Computed values

GaInSc2O6 (P-3m1) was studied in QSGW, where its calculated E_gap equals 5.0 eV.

SnPd3Mg2 (P-3m1) was studied in r²SCAN+D3(BJ)-ATM, where its density of states within about 0.2 eV of the Fermi energy equals 0.328 states/eV per atom.

Within PBEsol, Li2CN2 (I4/mmm) is found to have an effective mass of electrons of 0.74 m_e.

Within GAM, Bi3SbS4Te2 (Cm) is found to have a harmonic mean of the directional hole effective masses of 0.373 m_e.

Within MS-B86bl, AlNiP (P63/mmc) is found to have a V/N of 14 Å3/atom.

Within HSE06, YN (P63/mmc) is found to have a calculated E_gap of 1.7 eV. In the lab, YN (Fm-3m) shows a band gap of 1.5 eV.

Ca3BN3 (P4/mmm) was studied in RPA@r²SCAN, where its E_form equals -1.2 eV per atom.

PbSnGe2 (P3m1) was studied in HSE06, where its density of states within about 0.4 eV of the Fermi energy equals 0.068 states/eV per atom.

Within r²SCAN+rVV10, L12 Pt3Co is found to have a net magnetization of 0.7 Bohr magnetons per atom. Experiment gives it a saturation moment per atom of 0.7 μB.

Within r2SCAN, Cu3NbTi2 (P-6m2) is found to have a density of states within about 0.2 eV of the Fermi energy of 1.038 states/eV per atom, an unscreened plasma energy averaged over polarisation directions of 4.568 eV, an ωp (basal plane) of 4.456 eV, a Drude plasma frequency for light polarized along c of 4.785 eV, a (ρλ)_avg over directions of 8.489 10⁻¹⁶ Ω m² and a ρλ figure of merit for basal-plane transport of 8.477 10⁻¹⁶ Ω m².

Within HISS, Ga2In2AsSbP2 (Pm) is found to have a calculated E_gap of 1.1 eV.

VCsN2 (Fd-3m) was studied in PBEsol, where its E_form equals -0.9 eV per atom.

red ZnP2 (biaxial ε∥ = +1%, (001) plane) was studied in r2SCAN (remark: without LO-TO splitting), where its highest-frequency Γ mode without LO–TO splitting equals 476 cm-1.

Nb3Co2In3 (P-62m) was studied in HSE06 (remark: without LO-TO splitting), where its highest-frequency Γ mode without LO–TO splitting equals 248 cm-1.

Within HSE06, Ti2Pd2Zn2InAl (P-4m2) is found to have a V/N of 16 Å3/atom.

Mo2TiNb (Imm2) was studied in PET-OMAD-S (machine-learned potential), where its V/N equals 16 Å3/atom.

Within HSE06, MoCs2OBr5 (I4mm) (biaxial ε∥ = +3%, (001) plane) is found to have a maximum site-projected spin moment of 0.483 Bohr magnetons, a strain energy of 2.106 meV per atom and a mean biaxial stress (tension positive) of 0.296 GPa.

Within r²SCAN+SOC, Ta2NbGe2Si4 (C222) is found to have an E_form of -0.4 eV per atom.

corundum-type In2O3 (biaxial ε∥ = +1.5%, (11-20) plane) was studied in r2SCAN, where its out-of-plane strain normal to (11-20) equals -1.398 %.

Zn2CdMgSe2S2 (C2) (biaxial ε∥ = -2.25%, (001) plane) was studied in PBEsol, where its V/N equals 22 Å3/atom.

AuPtLaZn (R3m) (using the MgLaPtAu cell parameters) was studied in HSE12s, where its density of states within about 0.2 eV of the Fermi energy equals 0.384 states/eV per atom and its mean carrier speed at the Fermi energy equals 7.128 10⁵ m/s.

NbSrSbO6 (Cm) was studied in r2SCAN, where its static εr equals 12.

Within PBEsol, TiAlN2 (P4/mmm) is found to have a density of states within about 0.4 eV of the Fermi energy of 0.268 states/eV per atom, a G_VRH of 193.9 GPa, a Hill-averaged Young's modulus of 470.6 GPa, a highest zone-center phonon frequency of the computed cell of 641.2 cm-1, a ΔE_mix vs. Fm-3m AlN and Fm-3m TiN of 165.7 meV per atom and a Voigt-Reuss-Hill Poisson ratio ν_VRH of 0.213. In experiments on Ti0.5Al0.5N (alloy), the Young's modulus is 450 GPa (film, approximate, sputtered coating, residual stress -1.5 GPa).

HfSiGe2O8 (Pmmm) was studied in PBEsol, where its harmonic mean of the directional hole effective masses equals 1.802 m_e, its G_VRH equals 122.6 GPa, its Hill-averaged Young's modulus equals 312.6 GPa, its Voigt-Reuss-Hill Poisson ratio ν_VRH equals 0.275 and its isotropic aggregate VP equals 7.683 km s⁻¹.